{"compound": "Bi2O3", "space_group": "Fd-3m", "method": "LDA", "calculated smallest direct gap [eV]": 2.565, "experiment": "Bi2O3 (β, tetragonal, P-421c): band gap 2.58 eV"}
{"compound": "Ta2O5 (tantala)", "space_group": "Pmmn", "system": "+1% biaxial (100) strain at constant perpendicular cell length", "method": "GGA-PBE", "calculated smallest direct gap [eV]": 3.052, "experiment": "unstrained Ta2O5 (Amm2): band gap 4.0 eV (powder, diffuse reflectance)"}
{"compound": "ZnIn2Se4 (zinc indium selenide)", "space_group": "I-4", "system": "+2.25% biaxial (001) strain at constant perpendicular cell length", "method": "HSE", "calculated smallest direct gap [eV]": 1.911, "experiment": "unstrained ZnIn2Se4 (thiogallate, I-4): smallest direct gap 1.82 eV (300 K, optical)"}
{"compound": "Al2AsGa2P3", "space_group": "Fmm2", "method": "GW (G0W0 from PBE)", "calculated smallest direct gap [eV]": 2.241}